monoclinic CoPtBr6 [C2/m] (antiferromagnetic order between adjacent (110) planes) was studied in PBEsol+SOC, where its maximum site-projected spin moment equals 2.359 μ_B and its magnitude of the largest atomic orbital magnetic moment equals 0.214 μ_B.
Within LDA, tetragonal LaCrCl2F4 [I4/mmm] (+2% biaxial (001) strain at constant perpendicular cell length) is found to have a maximum site-projected spin moment of 2.969 μ_B.
tetragonal CsMnSb [P4/nmm] was studied in LDA, where its maximum site-projected spin moment equals 3.567 μ_B, its MCA energy (positive for easy-axis anisotropy) equals 0.172 meV/atom, its magnetocrystalline anisotropy energy per unit volume (positive values favor an easy axis) equals 0.865 MJ/m³ and its orbital magnetic moment μL of the most magnetic species equals 0.054 μ_B. In experiments on CsMnSb (P4/nmm), the ordered moment is 4.31 μB (for Mn, at 10 K, by neutron diffraction).
MgMnF6 [Fm-3m] (spins up-down-up-down) was studied in HSE, where its maximum site-projected spin moment equals 2.830 μ_B.
rhombohedral CrHfF6 [R-3] was studied in HSE, where its maximum site-projected spin moment equals 3.720 μ_B.
tetragonal BaMgMnO4 [I4mm] was studied in HLE16, where its maximum site-projected spin moment equals 3.291 μ_B.
Within optB88-vdW, monoclinic ZrMnO4 [P2_1/c] is found to have a maximum site-projected spin moment of 2.612 μ_B.
Within GGA-PBEsol, GdAuOS [Cmme] is found to have a maximum site-projected spin moment of 6.774 μ_B.
Within HSE, tetragonal Rb3NiO2 [P4_2/mnm] is found to have a maximum site-projected spin moment of 0.945 μ_B.
rhombohedral Sr2OsBiO6 [R-3] (in the Ba2OsBiO6 lattice) was studied in HSE, where its maximum site-projected spin moment equals 2.256 μ_B.
Within WC, cubic Cr4SnS8 [F-43m] (up-up-down-down spin configuration) is found to have a maximum site-projected spin moment of 2.467 μ_B and a magnetic energy difference ΔE vs. the FM-start calculation of 12.42 meV per Cr atom.
Within WC, KLaRu2O6 [P4/mmm] (remark: doubtful) is found to have a maximum site-projected spin moment of 0.000 μ_B.
Within HSE, rhombohedral RbPrSe2 [R-3m] (external pressure of 1.5 GPa) is found to have a maximum site-projected spin moment of 1.984 μ_B.
Within PBEsol+U, tetragonal NaMnAsO4 [I-4] (parallel magnetic moments) is found to have a maximum site-projected spin moment of 3.950 μ_B.
Within r²SCAN, tetragonal Cd4MnS4Se [I-4] (antiferromagnetic order between adjacent (001) planes) is found to have a maximum site-projected spin moment of 4.370 μ_B and an E − EFM (FM-initialized reference) of -0.43 meV per Mn atom.
Within HSE, hexagonal RbErS2 [P6_3/mmc] is found to have a maximum site-projected spin moment of 2.997 μ_B.
Within HISS, hexagonal Re3Se2Te4 [P-6m2] is found to have a maximum site-projected spin moment of 1.079 μ_B.
tetragonal MnLi2SiTe4 [I-42m] was studied in TASK, where its maximum site-projected spin moment equals 4.497 μ_B.
cubic Rb2UBr6 [Fm-3m] (+4.5% biaxial (001) strain at constant perpendicular cell length) was studied in GGA-PBEsol, where its maximum site-projected spin moment equals 1.928 μ_B, its strain energy per atom equals 9.255 meV/atom and its avg. in-plane stress (+ = tension) equals 0.797 GPa.
LiVC2O6 [R-3] was studied in HSEsol, where its maximum site-projected spin moment equals 1.694 μ_B.
Within HSE, Na2FeGeS4 [C2] (spins up-up-down) is found to have a maximum site-projected spin moment of 3.453 μ_B and a total energy with respect to the ferromagnetically initialised state of -0.914 meV per Fe atom.
Within rVV10+U, triclinic C6H23N3NiO7Se [P-1] (in the C6H23N3NiO7S lattice) is found to have a maximum site-projected spin moment of 1.750 μ_B.
RbNaMnH6 [F-43m] (on the lattice of KNaMnH6) was studied in GGA-PBEsol, where its maximum site-projected spin moment equals 3.039 μ_B, its MCA energy (positive for easy-axis anisotropy) equals 0.000 meV/atom, its magnetocrystalline anisotropy energy per unit volume (positive values favor an easy axis) equals 0.000 MJ/m³ and its orbital magnetic moment μL of the most magnetic species equals 0.000 μ_B.
Within HSE, MgCdCoAs2O8 [P1] (+0.8% biaxial strain in the (001) plane) is found to have a maximum site-projected spin moment of 2.734 μ_B.